| Formula | Symmetry | experiment | Functional | Thermal expansion at 300 K (a) [ppm/K] | Thermal expansion at 300 K (b) [ppm/K] | Thermal expansion at 300 K (c) [ppm/K] |
|---|---|---|---|---|---|---|
| Mo₃Ni₂O₈ | #186 | - | r2SCAN+U | 5.6 | 5.6 | 3.9 |
| Pd₃Ti₂ | #63 | - | r²SCAN | 28.0 | -11.5 | 18.6 |
| rutile germanium dioxide | #136 | linear thermal expansion coefficient 7.01 10⁻⁶/K (tetragonal, in the basal plane, 300 K), linear thermal expansion coefficient 1.7 10⁻⁶/K (rutile, along c, 298 K) | r²SCAN | 6.9 | 6.9 | 2.5 |
| kyawthuite (bismuth antimonate) | - | - | r²SCAN | 5.3 | 5.1 | 12.5 |
| TaSr₂N₃ | #15 | - | r²SCAN | 4.3 | 12.3 | 12.7 |
| Ni₉Ti₂Zr | #166 | - | r²SCAN | 9.3 | 9.3 | 11.3 |
| MoW₃S₈ | #187 | - | r2SCAN+rVV10 | 5.7 | 5.7 | 9.6 |
| tetradymite-type Sb2Te2Se | R-3m | - | r2SCAN+rVV10 | 16.0 | 16.0 | 14.6 |
| AlGa₃O₆ | #2 | - | r²SCAN | 6.5 | 3.2 | 6.3 |
| Ru₇Ta | #187 | - | r²SCAN | 5.6 | 5.6 | 8.7 |
| AlTiN2 | P4/mmm | - | r²SCAN | 7.4 | 7.4 | 9.3 |
| gamma-gallium selenide | #160 | GaSe (P-6m2): linear thermal expansion coefficient 10.8 10⁻⁶/K (single crystal, along c, 300 K, Aliev 1972); GaSe (phase not stated): linear thermal expansion coefficient 10.85 10⁻⁶/K (in the basal plane, 300 K) | r2SCAN+rVV10 | 8.3 | 8.3 | 12.6 |
| kagome-staircase manganese orthovanadate | - | - | r2SCAN+U | 16.0 | 4.7 | 4.0 |
| YGe₃ | #63 | - | r²SCAN | 30.0 | 4.2 | 17.4 |
| BaNb7O9 | P4/mmm | - | r²SCAN | 5.7 | 5.7 | 7.3 |
| eta-Sn₄Au | #68 | linear thermal expansion coefficient 19.7 10⁻⁶/K (298 K, Bond X-ray diffractometry), linear thermal expansion coefficient 22.92 10⁻⁶/K (along c, 298 K, Bond X-ray diffractometry) | r²SCAN | 28.0 | 10.9 | 21.0 |
| Ir₃RuO₈ | #71 | - | r²SCAN | 2.1 | 4.7 | 4.1 |
| Sn₃Fe₂Mn | #65 | - | r²SCAN | 15.9 | 19.5 | 17.2 |
| Al₆Ge₅ | #167 | - | r²SCAN | 8.7 | 8.7 | 8.4 |
| orthorhombic Al₆Mn | - | - | r²SCAN | 13.6 | 19.8 | 14.8 |
| 6H-perovskite ZnBa₃Sb₂O₉ | - | - | r²SCAN | 14.9 | 14.9 | 9.0 |
| trimanganese carbide | #62 | linear thermal expansion coefficient 7 10⁻⁶/K | r²SCAN | 13.4 | 9.5 | 12.3 |
| ScSb3Te6 | R-3m | - | r2SCAN+rVV10 | 12.4 | 12.4 | 17.1 |
| C49 zirconium disilicide | - | linear thermal expansion coefficient 8.6 10⁻⁶/K (293 to 1343 K) | r²SCAN | 10.2 | 8.6 | 6.8 |